Computed values

r²SCANh gives S_O (next to 1 Zn) in Sr2CoZnO2Se2 in Cm (1 out of 8) a calculated widest gap near the Fermi level of 2.496 eV, a calculated gap between filled and empty levels of 2.496 eV, a net spin moment of the cell of 0.000 μB and a largest spin moment on one atom of 2.391 μB.
B3LYP gives a neutral S vacancy (site 3 of 3) in Ge8S3Se4Te in Pm (32-atom cell) a calculated widest gap near the Fermi level of 1.555 eV and a calculated gap between filled and empty levels of 1.555 eV.
HSE06 predicts that Sr2ZrTiO6 in C2/m has a calculated widest gap near the Fermi level of 4.173 eV and a calculated gap between filled and empty levels of 4.173 eV.
HSE06+D3(BJ) gives P substituting for Se (site 3 of 5) in TiSn4S5Se5 in P3m1 (1 in 15) a calculated widest gap near the Fermi level of 0.614 eV and a calculated gap between filled and empty levels of 0.000 eV.
DD-RSH-CAM predicts that Ti_Si in chalcopyrite magnesium silicon diphosphide (1 out of 8) has a calculated widest gap near the Fermi level of 2.236 eV and a calculated gap between filled and empty levels of 2.236 eV. In the lab, undoped MgSiP2 (chalcopyrite, I-42d) shows a band gap of 2.03 eV.
HSE06+D3(BJ) gives F_Cl in ZrI2Cl in Amm2 (dopant: F, 25%) a calculated widest gap near the Fermi level of 0.998 eV and a calculated gap between filled and empty levels of 0.840 eV.
r2SCAN predicts that Ca_Sn in stannic sulfide (SnS2) in I4_1/amd (1 out of 8) has a calculated widest gap near the Fermi level of 1.346 eV and a calculated gap between filled and empty levels of 0.000 eV. In experiments on undoped SnS2 (CdI2 type, berndtite, P-3m1), the band gap is 2.2 eV.
r²SCAN+rVV10 predicts that neutral Cu_i in strontium nitride hydride (Sr2NH) in R-3m (supercell size: 28 atoms) (remark: doubtful) has a calculated widest gap near the Fermi level of 0.688 eV.
r²SCAN+D3(BJ)-ATM gives Hg substituting for Al (next to 1 As and 3 P) in In2AlPAs2 in P3m1 (1 in 8) a calculated widest gap near the Fermi level of 0.873 eV and a calculated gap between filled and empty levels of 0.000 eV.
DD-r²SCANH gives Pb_La (site 1 of 2) in cubic lanthanum sesquioxide (1 out of 16) a calculated widest gap near the Fermi level of 2.698 eV, a calculated gap between filled and empty levels of 1.881 eV, a net spin moment of the cell of 1 μB and a largest spin moment on one atom of 0.256 μB. Measurements on La2O3 (C-form, Ia-3) find an optical gap of 5.6 eV (film, onset of strong absorption, UV absorption edge).
r2SCAN gives Bi4Si6O17Br in Pm a calculated widest gap near the Fermi level of 3.599 eV and a calculated gap between filled and empty levels of 0.000 eV.
HSE06 predicts that Ga_Al in K2H2AlOF5 in Cmcm (1 out of 4) has a calculated widest gap near the Fermi level of 7.816 eV and a calculated gap between filled and empty levels of 7.816 eV.
LDA gives Sb substituting for Hf in a sheet of HfZr2S6 (1 in 4) a calculated widest gap near the Fermi level of 0.938 eV and a calculated gap between filled and empty levels of 0.000 eV.
HSE06 gives Se substituting for O (site 7 of 8) in SrTa2V2O11 in Cm (1 in 22) a calculated widest gap near the Fermi level of 2.895 eV and a calculated gap between filled and empty levels of 2.895 eV.
mTASK predicts that 4H-SiC in P63mc has a calculated widest gap near the Fermi level of 3.049 eV and a calculated gap between filled and empty levels of 3.049 eV. Measurements on SiC (P63mc) find a band gap of 3.23 eV (4H, indirect).
HSE06 predicts that In substituting for Ga (site 3 of 4) in Ga4B3As7 in Cm (1 in 12) (remark: doubtful: the cell isn't fully relaxed) has a calculated widest gap near the Fermi level of 0.745 eV and a calculated gap between filled and empty levels of 0.745 eV.
HISS predicts that Li_Zn (4-fold site) in Zn2VO4 in Imma (1 out of 8) (remark: doubtful) has a calculated widest gap near the Fermi level of 1.496 eV.
r²SCANh+SOC predicts that Hg substituting for Zn in Sr2ZnO3 in Pnma (1 in 8) has a calculated widest gap near the Fermi level of 3.485 eV and a calculated gap between filled and empty levels of 3.485 eV.
DD-RSH-CAM gives Zn_Te (4-fold site) in digallium pentatelluride (Ga2Te5) in I4/m (1 out of 20) a calculated widest gap near the Fermi level of 1.536 eV and a calculated gap between filled and empty levels of 1.536 eV. As measured, Ga2Te5 (I4/m) has a smallest direct gap of 1.36 eV (film, optical absorption corrected for scattering).
PBEsol predicts that Ba_La in double perovskite MgLa2ZrO6 (1 out of 8) has a calculated widest gap near the Fermi level of 4.215 eV and a calculated gap between filled and empty levels of 0.000 eV.
DD-r²SCANH gives Zn substituting for Cu in CsK4CuO2Se in P4/mmm (1 in 4) a calculated widest gap near the Fermi level of 2.205 eV and a largest spin moment on one atom of 0.126 μB.
r2SCAN predicts that neutral Li_i in RbAg3CdC6N6 in P312 (supercell size: 34 atoms) has a calculated widest gap near the Fermi level of 2.682 eV and a calculated gap between filled and empty levels of 0.000 eV.
r2SCAN gives Zr_Ti in pseudobrookite magnesium dititanate (1 out of 12) a calculated widest gap near the Fermi level of 3.334 eV and a calculated gap between filled and empty levels of 3.334 eV. In the lab, undoped MgTi2O5 (pseudobrookite, Cmcm) shows a band gap of 3.4 eV.
HSE06 gives Ag substituting for Pd in Cs2PdSb2 in C2/c (1 in 6) a calculated widest gap near the Fermi level of 0.827 eV and a calculated gap between filled and empty levels of 0.000 eV.
HSE06+D3(BJ) gives neutral V_F (site 1 of 2) in NbS2F2 in P-1 (supercell size: 30 atoms) (remark: doubtful) a calculated widest gap near the Fermi level of 1.541 eV.
PBEsol predicts that Zn_Al in Al2SiS in I-42d (1 out of 32) has a calculated widest gap near the Fermi level of 0.626 eV and a calculated gap between filled and empty levels of 0.039 eV.
DD-PBE0 gives neutral V_S (2-fold site) in diindium trisulfide (In2S3) in Cm (supercell size: 35 atoms) a calculated widest gap near the Fermi level of 2.652 eV and a calculated gap between filled and empty levels of 2.652 eV. In experiments on undoped In2S3 (β, I41/amd), the band gap is 2.0 eV.
HSE06 predicts that Ca_Mg in orthorhombic magnesium silicon nitride in Pna2_1 (1 out of 8) has a calculated widest gap near the Fermi level of 5.336 eV and a calculated gap between filled and empty levels of 5.336 eV. Experimentally, undoped MgSiN2 (wurtzite-type superstructure, orthorhombic, Pna21) has a band gap of 5.6 eV (powder, X-ray absorption and emission spectroscopy).
DD-PBE0 gives Bi_Sb in Mg2InSbO6 in R3 (dopant: Bi, 14.3%) a calculated widest gap near the Fermi level of 4.697 eV and a calculated gap between filled and empty levels of 4.697 eV.
TM gives Cd_Ga (site 3 of 5) in InGa5AlP7 in Imm2 (1 out of 10) a calculated widest gap near the Fermi level of 1.137 eV and a calculated gap between filled and empty levels of 0.000 eV.
HSE06 predicts that Ru substituting for Rh in BiRhF6 in R-3 (1 in 4) (remark: doubtful: it relaxed to a cell whose proportions differ from the given one's by over 8%) has a calculated widest gap near the Fermi level of 2.527 eV, a calculated gap between filled and empty levels of 2.527 eV, a net spin moment of the cell of 1 μB and a largest spin moment on one atom of 0.746 μB.
HSE06 gives Mn_Ni (site 1 of 2) in alpha-nickel(II) molybdate (1 out of 4) a calculated widest gap near the Fermi level of 2.351 eV, a calculated gap between filled and empty levels of 2.351 eV, a net spin moment of the cell of 11 μB and a largest spin moment on one atom of 4.001 μB. As measured, undoped NiMoO4 (C2/m) has an optical gap of 2.81 eV (powder, UV-Vis diffuse reflectance).